First-principles data

PBE+U gives SrGdMn2O5 (space group I4/mmm) a lattice constant a of 5.585 Å and a lattice constant c of 15.63 Å.

DFT (PBEsol) predicts that BaZrO2Cl2 (space group P4mm) (at 8 GPa) has a lattice constant a of 3.743 Å, a lattice constant c of 7.052 Å, a density of 5.572 g/cm³, a mean distance to the nearest neighbour of 2.436 Å, a shortest distance from Zr to its first shell of neighbours of 2.067 Å and a longest distance from Zr to its first shell of neighbours of 2.067 Å.

DFT (PBE) predicts that Fe$_{3}$PtPdNi (space group No. 38) (-0.8% uniaxial strain along [100]) has a lattice constant a of 2.653 Å, a lattice constant b of 7.412 Å, a lattice constant c of 15.95 Å, a density of 11.18 g/cm³, a mean distance to the nearest neighbour of 2.578 Å and a shortest distance from Fe to its first shell of neighbours of 2.528 Å.

DFT (PBE) gives TiCo$_{2}$Al$_{2}$ (space group No. 139) a lattice constant a of 2.790 Å, a lattice constant c of 17.22 Å, a density of 5.442 g/cm³, a mean distance to the nearest neighbour of 2.530 Å, a shortest distance from Co to its first shell of neighbours of 2.427 Å and a longest distance from Co to its first shell of neighbours of 2.954 Å.

Experiment gives H4FeO2Cl2 (C2/m) a = 7.352, b = 8.561, c = 3.637 Å (298 K, X-ray powder diffraction, on the paper's own axes). Experiment gives unstrained H4FeO2Cl2 (monoclinic, C2/m) a density of 2.36 g/cm³. DFT (PBEsol) predicts that H4FeO2Cl2 (space group C2/m) (+1% biaxial strain in the (010) plane) has a lattice constant a of 7.572 Å, a lattice constant b of 8.312 Å, a lattice constant c of 3.488 Å, a density of 2.500 g/cm³, a mean distance to the nearest neighbour of 1.360 Å and a shortest distance from Cl to its first shell of neighbours of 2.135 Å.

DFT (PBEsol) gives La$_{5}$YO$_{9}$ (space group No. 8) (-1.2% biaxial strain in the (010) plane) a lattice constant a of 19.82 Å, a lattice constant b of 3.918 Å, a lattice constant c of 5.921 Å, a density of 6.696 g/cm³, a mean distance to the nearest neighbour of 2.343 Å and a shortest distance from O to its first shell of neighbours of 2.215 Å.

DFT (PBEsol) gives ordered Sn$_{0.5}$Si$_{0.5}$C (space group No. 160) (+1.6% biaxial strain in the (0001) plane) a lattice constant a of 3.376 Å, a lattice constant c of 16.30 Å, a density of 5.291 g/cm³, a mean distance to the nearest neighbour of 1.963 Å, a shortest distance from C to its first shell of neighbours of 1.854 Å and a longest distance from C to its first shell of neighbours of 2.199 Å.

DFT-LDA gives Sr$_{2}$HfSnO$_{6}$ (space group No. 123) (at 6 GPa) a lattice constant a of 5.651 Å, a lattice constant c of 4.019 Å, a density of 7.354 g/cm³, a mean distance to the nearest neighbour of 2.164 Å, a shortest distance from O to its first shell of neighbours of 1.994 Å and a longest distance from O to its first shell of neighbours of 2.009 Å.

rev-vdW-DF2 predicts that FeVN$_{2}$Cl$_{2}$ (space group No. 187) (+1% uniaxial strain along [1-100]) has a lattice constant a of 3.193 Å, a lattice constant c of 10.52 Å, a density of 3.705 g/cm³, a mean distance to the nearest neighbour of 2.044 Å, a shortest distance from Fe to its first shell of neighbours of 2.415 Å and a longest distance from Fe to its first shell of neighbours of 2.422 Å.

r2SCAN+D3(BJ) gives W$_{3}$MoS$_{6}$Te$_{2}$ (space group No. 6) (+1.5% biaxial strain in the (001) plane) a lattice constant a of 5.691 Å, a lattice constant b of 3.308 Å, a lattice constant c of 13.06 Å, a density of 7.403 g/cm³, a mean distance to the nearest neighbour of 2.459 Å and a shortest distance from Mo to its first shell of neighbours of 2.417 Å.

DFT (PBE) predicts that Fe$_{3}$GaO$_{6}$ (space group No. 146) has a lattice constant a of 5.047 Å, a lattice constant c of 13.82 Å, a density of 5.444 g/cm³ and a mean distance to the nearest neighbour of 1.938 Å.

DFT (PBEsol) gives InGa$_{4}$AlN$_{6}$ (space group No. 8) (+2% biaxial strain in the (010) plane) a lattice constant a of 12.14 Å, a lattice constant b of 3.182 Å, a lattice constant c of 7.842 Å, a density of 5.738 g/cm³, a mean distance to the nearest neighbour of 1.960 Å and a shortest distance from Ga to its first shell of neighbours of 1.942 Å.

DFT (PBE) predicts that In$_{4}$TeSe$_{2}$S (space group No. 8) has a lattice constant a of 11.74 Å, a lattice constant b of 6.925 Å, a lattice constant c of 8.271 Å, a density of 5.389 g/cm³, a mean distance to the nearest neighbour of 2.794 Å and a β of the conventional cell of 134.6 °.

rev-vdW-DF2 gives SnWS4 (space group P2/m) (at 4 GPa) a lattice constant a of 5.264 Å, a lattice constant b of 3.395 Å, a lattice constant c of 6.505 Å, a density of 6.163 g/cm³, a mean distance to the nearest neighbour of 2.431 Å and a mean distance from the S site to its 3 nearest neighbours of 2.515 Å.

r2SCAN meta-GGA predicts that LuCu$_{4}$Al$_{8}$ (space group No. 139) (-0.5% biaxial strain in the (001) plane) has a lattice constant a of 8.667 Å, a lattice constant c of 5.072 Å, a density of 5.623 g/cm³, a mean distance to the nearest neighbour of 2.599 Å, a shortest distance from Al to its first shell of neighbours of 2.526 Å and a longest distance from Al to its first shell of neighbours of 3.162 Å.

DFT (PBEsol) predicts that a 2D sheet of Ge$_{2}$P$_{2}$Te has a lattice constant a of 3.600 Å, a mean distance to the nearest neighbour of 2.422 Å and a height between the outermost atoms of 7.668 Å.

r2SCAN meta-GGA gives NiAg$_{11}$Sn$_{3}$Sb (space group No. 6) (-1% biaxial strain in the (100) plane) a lattice constant a of 5.233 Å, a lattice constant b of 4.699 Å, a lattice constant c of 11.96 Å, a density of 9.732 g/cm³, a mean distance to the nearest neighbour of 2.837 Å and a shortest distance from Sb to its first shell of neighbours of 2.624 Å.

DFT (PBE) gives DyFe8NiSi2 (space group I41/amd) a lattice constant a of 9.949 Å and a lattice constant c of 6.187 Å.

DFT (PBEsol) predicts that Pb$_{2}$TiHfO$_{6}$ (space group No. 38) (at 3 GPa) has a lattice constant a of 3.999 Å, a lattice constant b of 7.949 Å, a lattice constant c of 8.141 Å, a density of 9.454 g/cm³, a mean distance to the nearest neighbour of 2.042 Å and a shortest distance from O to its first shell of neighbours of 1.798 Å.

DFT (PBEsol) predicts that ordered TiSi$_{0.5}$Ge$_{0.5}$ (space group No. 187) (-2.4% biaxial strain in the (0001) plane) has a lattice constant a of 3.393 Å, a lattice constant c of 6.659 Å, a density of 4.915 g/cm³, a mean distance to the nearest neighbour of 2.558 Å, a shortest distance from Ti to its first shell of neighbours of 2.546 Å and a longest distance from Ti to its first shell of neighbours of 2.596 Å.

DFT (PBEsol) predicts that TaBi$_{2}$SbO$_{10}$ (space group No. 99) (at 4.5 GPa) has a lattice constant a of 5.430 Å, a lattice constant c of 9.199 Å, a density of 5.392 g/cm³, a mean distance to the nearest neighbour of 1.930 Å, a shortest distance from O to its first shell of neighbours of 1.792 Å and a longest distance from O to its first shell of neighbours of 1.995 Å.

DFT (PBEsol) gives Ge$_{6}$SSe$_{2}$Te$_{3}$ (space group No. 12) a lattice constant a of 6.991 Å, a lattice constant b of 12.10 Å, a lattice constant c of 6.956 Å, a density of 6.041 g/cm³, a mean distance to the nearest neighbour of 2.787 Å and a β of the conventional cell of 109.6 °.

DFT (PBE) predicts that SrV12Mn16 (space group I-42m) has a lattice constant a of 9.107 Å and a lattice constant c of 9.090 Å.

DFT (PBE) predicts that KLiAu$_{2}$S$_{2}$ (space group No. 38) (+0.8% biaxial strain in the (001) plane) (remark: doubtful) has a lattice constant a of 6.483 Å.

DFT (PBEsol) predicts that HfSnO$_{4}$ (space group No. 11) (-0.5% biaxial strain in the (010) plane) has a lattice constant a of 5.409 Å, a lattice constant b of 3.459 Å, a lattice constant c of 7.491 Å, a density of 8.726 g/cm³, a mean distance to the nearest neighbour of 2.038 Å and a shortest distance from Hf to its first shell of neighbours of 2.020 Å.

Measurements on SiC (4-layer polytype, P63mc) at ambient pressure find a density of 3.18 g/cm³ (ceramic, sintered, mixed 4H/6H, powder with 0.38 wt% O). Measurements on SiC (4H, P63mc) at ambient pressure find a = 3.073, c = 10.053 Å (300 K, X-ray diffraction). DFT (PBEsol) predicts that 4H-carborundum (at 5 GPa) has a lattice constant a of 3.054 Å, a lattice constant c of 9.996 Å, a density of 3.298 g/cm³, a mean distance to the nearest neighbour of 1.870 Å, a shortest distance from Si to its first shell of neighbours of 1.869 Å and a longest distance from Si to its first shell of neighbours of 1.879 Å.

DFT (PBE) gives PrTiO$_{3}$ (space group No. 167) (-1% biaxial strain in the (0001) plane) a lattice constant a of 5.527 Å, a lattice constant c of 13.69 Å, a density of 6.512 g/cm³, a mean distance to the nearest neighbour of 2.081 Å, a shortest distance from Ti to its first shell of neighbours of 1.984 Å and a longest distance from Ti to its first shell of neighbours of 1.984 Å.

DFT (PBEsol) predicts that Pb3ZrTi2O9 (space group Cm) (-0.5% biaxial strain in the (001) plane) has a lattice constant a of 10.02 Å, a lattice constant b of 5.584 Å, a lattice constant c of 6.989 Å, a density of 8.095 g/cm³, a mean distance to the nearest neighbour of 2.016 Å and a shortest distance from Zr to its first shell of neighbours of 1.969 Å.

DFT (PBE) predicts that TiCrC2 (space group R-3m) (remark: doubtful) has a lattice constant a of 2.960 Å, a lattice constant c of 14.57 Å, a density of 5.582 g/cm³ and a mean distance to the nearest neighbour of 2.079 Å.

DFT (PBEsol) gives PtPdSi$_{2}$ (space group No. 11) a lattice constant a of 5.543 Å, a lattice constant b of 3.554 Å, a lattice constant c of 5.978 Å, a density of 10.09 g/cm³, a mean distance to the nearest neighbour of 2.424 Å and a β of the conventional cell of 90.12 °.

DFT (PBE) gives TaNb$_{5}$N$_{6}$ (space group No. 25) (-2% uniaxial strain along [100]) a lattice constant a of 2.894 Å, a lattice constant b of 8.661 Å, a lattice constant c of 5.150 Å, a density of 9.384 g/cm³, a mean distance to the nearest neighbour of 2.218 Å and a shortest distance from Ta to its first shell of neighbours of 2.215 Å.

DFT (PBEsol) gives HfTa$_{2}$C$_{3}$ (space group No. 164) (-1.5% uniaxial strain along [1-100]) a lattice constant a of 3.144 Å, a lattice constant c of 7.811 Å, a density of 14.19 g/cm³, a mean distance to the nearest neighbour of 2.222 Å, a shortest distance from Hf to its first shell of neighbours of 2.267 Å and a longest distance from Hf to its first shell of neighbours of 2.280 Å.